BaCuScS₃ (Cmcm) / HSE06 / calculated smallest valence-to-conduction band separation at the same k-point: 2.04 eV / density: 4.43 g/cc / energy above the convex hull of competing phases: -60 meV/atom; vs experiment: band gap = 2.06 eV (powder, diffuse reflection spectroscopy)
KCu₃S₂ (C2/m) / HSE06 / calculated smallest valence-to-conduction band separation at the same k-point: 1.65 eV; vs experiment: band gap = 1.46 eV (powder, UV-vis absorption)